Computed values

According to DFT (PBE), MgZnAl4O8 (space group F-43m) (at 5 GPa) has a mean atomic volume of 9.5 Å³ per atom.
As measured, BaTiO3 (R3m) has a volume of 12.84 Å³/atom (diffraction). At the DFT (PBEsol) level, rhombohedral barium titanate shows a mean atomic volume of 12.9 Å³ per atom.